DFT results

HSE06@PBE predicts that β-quartz silica ((0001) in-plane biaxial strain of -3%, no out-of-plane cell relaxation) has a calculated smallest direct gap of 7.705 eV. Experimentally, unstrained SiO2 (P42/mnm) has an optical gap of 8.75 eV (single crystal, 290 K, optical absorption threshold).

DFT-PBEsol gives nickel aluminate in Fd-3m, cubic (uniaxial strain ε = -1.5% along [110]) a density of states within about 0.4 eV of the Fermi level of 0.410 states/eV per atom, a spin polarisation near the Fermi level of -99.86 %, a largest spin moment on one atom of 1.561 μB, an energy relative to the unstrained cell of 1.102 meV/atom and a uniaxial stress, positive in tension of -2.600 GPa.

HSE06@PBE predicts that 4H-gallium selenide (uniaxial strain ε = +0.5% along [11-20]) has a calculated band gap of 1.6 eV. When GaSe (P63mc) is measured, the band gap is 3.5 eV (film, 1 layer, 77 K, scanning tunnelling spectroscopy).

PW91 gives zinc blende niobium nitride in F-43m, cubic a formation energy of -0.8 eV per atom. When NbN (ε, hexagonal, P63/mmc) is measured, the formation enthalpy is -234 kJ/mol.

DFT-PBE gives rock salt zirconium nitride in Fm-3m, cubic a bulk modulus of 250 GPa. In experiments on it, the bulk modulus is 248 GPa.

MACE-MPA-0 (machine-learned potential) predicts that rock-salt SnS in Fm-3m has a volume of 25 Å³ per atom. As measured, it has a volume of 24.39 Å³/atom (diffraction).

PBE+D3(BJ) predicts that Bi2Te3-type indium(III) telluride in R-3m, rhombohedral (with the lattice vectors of Sb2Te3) has a bulk modulus of 24 GPa.

DFT (r2SCAN) predicts that B1 barium sulfide (at a pressure of 2 GPa) has a lattice constant a of 6.335 Å, a density of 4.425 g/cm³, a mean distance to the nearest neighbour of 3.168 Å, a shortest distance from Ba to its first shell of neighbours of 3.168 Å, a longest distance from Ba to its first shell of neighbours of 3.168 Å and a change in volume of -3.987 %. Experimentally, BaS (Fm-3m) at ambient pressure has a density of 4200 kg/m³ (298 K). Experimentally, BaS (cubic, Fm-3m) at ambient pressure has a = 6.388 Å (298 K).

DFT-PBEsol predicts that CaCl2-type CaBr2 in Pnnm (remark: doubtful) has a hole mass (harmonic mean over directions) of 0.884 m_e.

MACE-MPA-0 (machine-learned potential) gives yttrium aluminum nitride (YAlN2) in R-3m, rhombohedral a shear modulus (Hill average) of 91.18 GPa, a Young's modulus (Hill average) of 235.2 GPa, an elastic constant C11 of 323.2 GPa, an elastic constant C12 of 142.1 GPa, an elastic constant C13 of 82.52 GPa and an elastic constant C33 of 419.0 GPa.

PBEsol0 gives Al3 As2 Ga3 P1 Sb3 in P31m, trigonal (P31m ordering, 33% unlike pairs) a calculated band gap of 1.5 eV.

DFT-PBEsol gives hafnium ruthenium niobium nitride (Hf2RuNb2N5) in R3m, rhombohedral (with the lattice vectors of Hf2ZrNb2N5) a mean distance to the nearest neighbour of 2.180 Å and a mean distance from the Ru site to its 6 nearest neighbours of 2.171 Å.